Computed values

| Crystal | Space group | Case | Functional | Mean atomic volume [Å³ per atom] | observed |
|---|---|---|---|---|---|
| NbTi5O12 | C2/m | -0.8% biaxial strain in the (001) plane | DFT (PBEsol) | 10 | - |
| GaBi | Pm-3m | - | DFT (PBEsol) | 25 | - |
| Al1 Ga1 In2 O6 | No. 146 | -0.75% uniaxial strain along [1-100] | DFT (PBEsol) | 11 | - |
| Al10 Mo1 W1 | No. 149 | +1.5% uniaxial strain along [1-100] | DFT-LDA | 15 | - |
| Hg1 K1 O2 Rb1 | No. 107 | -2.4% uniaxial strain along [001] | DFT (PBE) | 24 | - |
| Hf1 O9 Sr3 Zr2 | No. 65 | - | DFT (PBEsol) | 14 | - |
| Al2 Cs2 O3 S1 | No. 166 | -0.75% biaxial strain in the (0001) plane | DFT (PBE) | 21 | - |
| As2 Ba2 Li1 Na1 | No. 189 | - | PBE+D3(BJ) | 28 | - |
| Pd1 Se1 | No. 194 | -1% uniaxial strain along [0001] | DFT (PBE) | 19 | unstrained Pd1 Se1 (P42/mbc): volume = 19.50 Å³/atom (153 K, diffraction) |
| Fe3 Pd1 Pt1 | No. 99 | - | DFT (PBEsol) | 13 | - |
| Ta2Pt2S5Se3 | Pm | - | PBE+D3(BJ) | 20 | - |
| Al4 Ga1 P5 | No. 119 | -1% biaxial strain in the (001) plane | GFN1-xTB (tight binding) | 21 | - |
| Ge1 O2 Zn1 | No. 156 | - | r2SCAN meta-GGA | 15 | - |
| Cd1 Mg1 O3 Zn1 | No. 156 | -2% biaxial strain in the (11-20) plane | SevenNet-0 (machine-learned potential) | 11 | - |
| Mg5Zn2O7 | I4/mmm | -2.4% uniaxial strain along [001] | rigid-ion Morse (force field) | 9 | - |
| beta-SnSe | Cmcm | -0.75% biaxial strain in the (010) plane | rev-vdW-DF2 | 27 | unstrained SnSe (Fm-3m): volume = 27.27 Å³/atom (diffraction) |
| Ru3Co | Immm | - | PET-OMat-S (machine-learned potential) | 13 | - |
| Co4 Ru1 Si10 | No. 12 | - | PET-OMat-S (machine-learned potential) | 13 | - |
| B20 MnSi | P213 | - | DFT (PBEsol) | 11 | volume = 11.82 Å³/atom (diffraction) |
| Br2 Cl1 Li1 Na2 | No. 156 | - | DFT (PBE) | 24 | - |
| Cu2PtNiAl4 | P4/mmm | - | MACE-MPA-0 (machine-learned potential) | 13 | - |
| Al1 As2 Ga1 | No. 1 | P1 order | SevenNet-l3i5+D3(BJ) (machine-learned potential) | 23 | - |
| B4 V3 | No. 71 | - | optB88-vdW | 9 | volume = 8.52 Å³/atom (diffraction) |
| Ag3 Sn1 | No. 187 | at 7.5 GPa | r2SCAN meta-GGA | 18 | Ag3 Sn1 (Pmmn) at ambient pressure: volume = 18.49 Å³/atom (diffraction) |
| Mg3 O4 Zn1 | No. 166 | +0.5% uniaxial strain along [11-20] | DFT (PBE) | 10 | - |
| tetragonal HfO2 | - | +2% biaxial strain in the (110) plane | WC | 11 | unstrained HfO2 (P21/c): volume = 11.53 Å³/atom (diffraction) |
| palmierite-type Sr3P2O8 | - | -1% uniaxial strain along [11-20] | WC | 12 | unstrained Sr3P2O8 (R-3m): volume = 12.69 Å³/atom (diffraction) |
| Ba2GeO4 | Pnma | at 6 GPa | DFT (PBEsol) | 15 | - |
| GeSiN2O | Cm | - | MACE-MPA-0 (machine-learned potential) | 13 | - |
| C5 Ge3 | No. 215 | - | PET-OMAD-S (machine-learned potential) | 10 | - |
| Mg1 O2 Zn1 | No. 8 | +1.2% uniaxial strain along [010] | rigid-ion Morse (force field) | 12 | - |
| Ir1 Si1 | No. 216 | at 12 GPa | MACE-MPA-0 (machine-learned potential) | 18 | Ir1 Si1 (Pnma) at ambient pressure: volume = 13.99 Å³/atom (diffraction) |